{"formula": "BaB2O4", "sg": "P21/c", "xc": "DFT-r2SCAN", "mean atomic volume [Å³ per atom]": 11, "experimental value": "BaB2O4 (R3c): volume 13.88 Å³/atom (223 K, diffraction)"}
{"formula": "Cs2GeS3", "sg": "C2/m", "xc": "r2SCAN+rVV10", "mean atomic volume [Å³ per atom]": 33}
{"formula": "ScZr2Ni9", "sg": "P6_3/mmc", "xc": "DFT-r2SCAN", "mean atomic volume [Å³ per atom]": 13}
{"formula": "KMnGaAs2", "sg": "I-4m2", "xc": "DFT-r2SCAN", "mean atomic volume [Å³ per atom]": 24}
{"formula": "LiAlSeBr2", "sg": "Cc", "xc": "DFT-r2SCAN", "mean atomic volume [Å³ per atom]": 27}
{"formula": "alumotantite (AlTaO4)", "xc": "DFT-r2SCAN", "mean atomic volume [Å³ per atom]": 10, "experimental value": "volume 10.06 Å³/atom (diffraction)"}
{"formula": "FePdF6", "sg": "R-3", "xc": "r2SCAN+U", "mean atomic volume [Å³ per atom]": 13}
{"formula": "P3N5H4Br6", "sg": "Cm", "xc": "r2SCAN+D4", "mean atomic volume [Å³ per atom]": 20}
{"formula": "valentinite (Sb2O3)", "xc": "r2SCAN+D4", "mean atomic volume [Å³ per atom]": 17, "experimental value": "volume 16.50 Å³/atom (diffraction)"}
{"formula": "TiAs2O7", "sg": "C2", "xc": "r2SCAN+D4", "mean atomic volume [Å³ per atom]": 13, "experimental value": "TiAs2O7 (C2/c): volume 12.46 Å³/atom (298 K, diffraction)"}
{"formula": "Ca7Bi2O10", "sg": "P2", "case": "no spin", "xc": "DFT-r2SCAN", "mean atomic volume [Å³ per atom]": 15}
{"formula": "Li2EuSn", "sg": "Fm-3m", "xc": "DFT-r2SCAN", "mean atomic volume [Å³ per atom]": 22}
{"formula": "Rb2LiFeCl6", "sg": "Fm-3m", "xc": "r2SCAN+U+rVV10", "mean atomic volume [Å³ per atom]": 24}
{"formula": "OsRhBeSi", "sg": "I4/mmm", "xc": "DFT-r2SCAN", "mean atomic volume [Å³ per atom]": 12}
{"formula": "NaBC", "sg": "P6_3/mmc", "xc": "DFT-r2SCAN", "mean atomic volume [Å³ per atom]": 9}
{"formula": "Co3F8", "sg": "P-1", "xc": "r2SCAN+U", "mean atomic volume [Å³ per atom]": 12}